DFT results

With HSE06@PBE, we obtain for Al4SbAs3 [P-43m] (+1.5% biaxial strain in the (001) plane) a theoretical smallest direct gap of 1.237 eV. Calculations on PbGeS2 [Pmc21] with HSE06@PBE yield a theoretical smallest direct gap of 1.782 eV. Calculations on Ba2ZrTiO6 [Fm-3m] with PBE yield a theoretical smallest direct gap of 2.412 eV. Calculations on Cs2TeSe2 [Cmc21] with LDA yield a theoretical smallest direct gap of 0.725 eV. With r²SCAN+D3(BJ), we obtain for BiSbSe2Te [R3m] (+0.75% biaxial strain in the (0001) plane) a theoretical smallest direct gap of 0.749 eV. In experiments on unstrained BiSbSe2Te (tetradymite solid solution, R-3m), the band gap is 0.3 eV (77 K, scanning tunneling spectroscopy). With SCAN, we obtain for SrAlSiH [P3m1] a theoretical smallest direct gap of 1.478 eV. Calculations on LaLuIn2O6 [R32] with PBEsol yield a theoretical smallest direct gap of 2.714 eV. Calculations on hexagonal Li3Sb (at 3 GPa) with r2SCAN yield a theoretical smallest direct gap of 2.320 eV. Experimentally, Li3Sb (Fm-3m) has a smallest direct gap of 3.1 eV (film, optical). With PBEsol, we obtain for MgIn2HfO6 [P-3m1] a theoretical smallest direct gap of 1.465 eV. With GW (G0W0 from PBEsol), we obtain for SiGe [P3m1] (at 1 GPa) a theoretical smallest direct gap of 1.484 eV. With vdW-DF2, we obtain for WMo3Te8 [Imm2] (-2.4% biaxial strain in the (010) plane) a theoretical smallest direct gap of 0.870 eV. With GW (G0W0 from PBEsol), we obtain for Mg3HgO4 [Cmmm] (-2.25% biaxial strain in the (100) plane) a theoretical smallest direct gap of 2.382 eV. Calculations on HfZr3O8 [P-4m2] (+1.5% biaxial strain in the (001) plane) with PBE0@PBE yield a theoretical smallest direct gap of 6.685 eV. With rev-vdW-DF2, we obtain for GeMgSeTe [P-6m2] a theoretical smallest direct gap of 0.854 eV. With PBE, we obtain for SnSiO4 [P321] (on the lattice of GeSiO4) a theoretical smallest direct gap of 2.517 eV. Calculations on AgO4I [I-42m] (+1% biaxial strain in the (001) plane) with GW (G0W0 from PBE) yield a theoretical smallest direct gap of 2.308 eV. Calculations on MgZn3O4 [P3m1] (-2.4% biaxial strain in the (0001) plane) with PBE0+D3(BJ) yield a theoretical smallest direct gap of 3.530 eV. Experiment gives MgZn3O4 (alloy, P63mc) a band gap of 3.83 eV (film, optical absorption). Calculations on LaTaO4 [Cmc21] (+3.6% biaxial strain in the (001) plane) with WC yield a theoretical smallest direct gap of 3.228 eV. With HSE06@PBE, we obtain for Ge5Si3 [Pmm2] a theoretical smallest direct gap of 1.143 eV. Calculations on Sc2AlN3 [P-3m1] (+1.6% uniaxial strain along [0001], other dimensions held) with GW (G0W0 from PBE) yield a theoretical smallest direct gap of 2.855 eV. Calculations on WMoS3Te [P3m1] (-1.5% biaxial strain in the (0001) plane) with PBE+D3(BJ) yield a theoretical smallest direct gap of 1.194 eV. With revPBE, we obtain for Mo2SSe3 [P3m1] (+4.5% shear strain between [1-100] and [11-20]) a theoretical smallest direct gap of 1.204 eV. With PBEsol, we obtain for tetragonal perovskite BaTiO3 a theoretical smallest direct gap of 2.169 eV. When it is measured, the smallest direct gap is 3.05 eV (tetragonal, single crystal, 298 K, from k^2 extrapolation, optical absorption edge). With PBEsol0, we obtain for InAlO3 [P63/mmc] (+1% uniaxial strain along [0001], other dimensions held) a theoretical smallest direct gap of 4.888 eV.